Simulation summary

| Formula | Symmetry | Theory | Mean atomic volume [Å3/atom] | lab value |
|---|---|---|---|---|
| Ba2CuMgFe2F14 | C2/c | r2SCAN+U | 13.1 | - |
| trigonal Al2YSi2 | P-3m1, #164 | r2SCAN meta-GGA | 20.0 | volume = 20.06 Å³/atom (diffraction) |